DFT results

ordered Si$_{1.5}$Ge$_{0.5}$C (Cmc2$_1$, No. 36) (+1% uniaxial strain along [100], other dimensions held) was studied in GLLB-SC, where its calculated lowest direct bandgap equals 2.302 eV.

Be$_5$Fe (F$\bar{4}$3m, No. 216) (-3% uniaxial strain along [001]) was studied in TM, where its mean atomic volume equals 7.9 Å^3/atom.

CaFeC (P4/nmm, No. 129) was studied in PET-OMat-S (machine-learned potential), where its compression modulus equals 44 GPa.

Within r²SCAN+rVV10, TiNBr (R$\bar{3}$m, No. 166) (-0.75% biaxial strain in the (0001) plane) is found to have an electron band mass of 1.26 mₑ.

MoRu$_5$ (Cmmm, No. 65) (+2% biaxial strain in the (001) plane) was studied in PET-OMat-S (machine-learned potential), where its elastic strain energy equals 12.48 meV/atom and its half-trace of the in-plane stress tensor (compression negative) equals 7.061 GPa.

As measured, CdSe (P63mc) has a volume of 28.05 Å³/atom (diffraction). Within PBEsol, cadmoselite (CdSe) is found to have a mean atomic volume of 28.1 Å^3/atom.

V2PdNi3 (P4/mmm) was studied in r2SCAN (remark: without LO-TO splitting), where its highest Γ-point phonon frequency equals 297 cm⁻¹.

Within PBEsol, LiAgAlInS4 (I-4) is found to have a Voigt–Reuss–Hill shear modulus of 18.97 GPa, a Hill-averaged Young's modulus of 50.88 GPa, a second-order elastic constant C$_{11}$ of 68.14 GPa, a second-order elastic constant C$_{12}$ of 44.50 GPa and a second-order elastic constant C$_{13}$ of 46.43 GPa.

Within TM, HgTa2O6 (P42/mnm) (+1.5% biaxial strain in the (001) plane) is found to have an elastic strain energy of 3.772 meV/atom and a half-trace of the in-plane stress tensor (compression negative) of 3.370 GPa.

Within HSE12s, IrCo$_2$PdGa$_4$ (R$\bar{3}$m, No. 166) is found to have a calculated band gap of 0.00 eV.

ordered Sr$_2$Zn$_{0.5}$Cd$_{0.5}$Pb$_2$OS$_6$ (P$\bar{4}$, No. 81) was studied in PBEsol (remark: doubtful), where its static dielectric constant κ equals 12.5.

Within rVV10, C6H18Si2Po (C2/c) is found to have a directionally averaged hole effective mass (harmonic mean) of 2.546 mₑ, a Voigt–Reuss–Hill shear modulus of 3.60 GPa, a Hill-averaged Young's modulus of 9.61 GPa and a Hill-averaged Poisson ratio of 0.334.

Pb$_4$ZnSeTe$_4$ (Cm, No. 8) was studied in PBEsol (remark: without LO-TO splitting), where its highest Γ-point phonon frequency equals 153 cm⁻¹.

As measured, In2Te3 (F-43m) at ambient pressure has a volume of 35.18 Å³/atom (diffraction). Within rVV10, Bi2Te3-type In2Te3 (R-3m) (at 1 GPa) is found to have a mean atomic volume of 31.4 Å^3/atom.

GeGaSbSe (P3m1) was studied in HSE06+D3(BJ), where its mean atomic volume equals 25.8 Å^3/atom.

InGa7Te3Se5 (P3m1) (+3% biaxial strain in the (0001) plane, other dimensions held) was studied in r²SCAN+rVV10, where its calculated band gap equals 0.39 eV.